Task: estimate the r2SCAN result for USiB [Pnma].
Answer: calculated density 10.26 g/cc, energy above the lowest-energy combination of other phases 155 meV/atom, cohesive energy per atom 5.79 eV per atom and Fermi-level density of states 0.73 per eV per atom

Task: estimate the HSE06 result for BaMnZnAs2 [P4/nmm].
Answer: calculated VBM–CBM gap 0.65 eV

Task: estimate the r²SCAN+U result for MnTaF7 [Imma].
Answer: highest magnetic moment on any atom 4.12 Bohr magnetons, saturation magnetization 0.00 T and energy by which FM order is favored over the best competing order -12 meV per magnetic atom

Task: estimate the r2SCAN result for DyPt2Si [Pnma].
Answer: calculated density 13.89 g/cc, energy above the lowest-energy combination of other phases -4 meV/atom and Fermi-level density of states 0.38 per eV per atom

Q: What does PBE give for AgY2MnO6 [P2_1/c]?
A: The highest magnetic moment on any atom is 2.27 Bohr magnetons, the saturation magnetization is 0.19 T and the energy by which FM order is favored over the best competing order is 27 meV per magnetic atom.

Task: estimate the r2SCAN result for ZrTi2AlSi [I4/mmm].
Answer: highest magnetic moment on any atom 0.71 Bohr magnetons, saturation magnetization 0.00 T, magnitude of the spin polarisation P at the Fermi energy 0.0 % and energy by which FM order is favored over the best competing order -2 meV per magnetic atom

Task: estimate the r2SCAN result for Mo4NiH5 [I4/m].
Answer: ΔEf 0.06 eV per atom

Q: What does r2SCAN give for LaCuO3 [Im-3]?
A: The magnetic moment is 0.00 Bohr magnetons per atom.

Q: What does HSEsol give for BaTe [Pm-3m]?
A: The volume is 36.3 Å^3/atom.
As measured, BaTe (Fm-3m) has a volume of 42.62 Å³/atom (diffraction).

Task: estimate the PBE result for AgCrS2 [R-3m].
Answer: ΔEf -0.52 eV per atom

Task: estimate the r²SCAN+U result for CsAgMnF7 [P21/m] (remark: the magnetic order is undecided).
Answer: magnetic moment 0.00 Bohr magnetons per atom

Q: What does PBE give for Cr3GeN [P-421m]?
A: The bulk modulus B0 is 180 GPa.

Q: What does r2SCAN give for Os2VAl [Pm-3m]?
A: The calculated density is 14.09 g/cc, the energy above the lowest-energy combination of other phases is 18 meV/atom, the cohesive energy per atom is 6.68 eV per atom and the Fermi-level density of states is 0.21 per eV per atom.

Q: What does PBE give for SrZnSi2O6 [I4/m]?
A: The ΔEf is -2.56 eV per atom.

Task: estimate the r2SCAN result for Sr2SiH [P2_1/m].
Answer: calculated smallest valence-to-conduction band separation at the same k-point 0.73 eV

Q: What does r2SCAN give for Er3OsSi2 [P63/mcm] (remark: 4f moments left out)?
A: The magnetic moment is 0.00 Bohr magnetons per atom.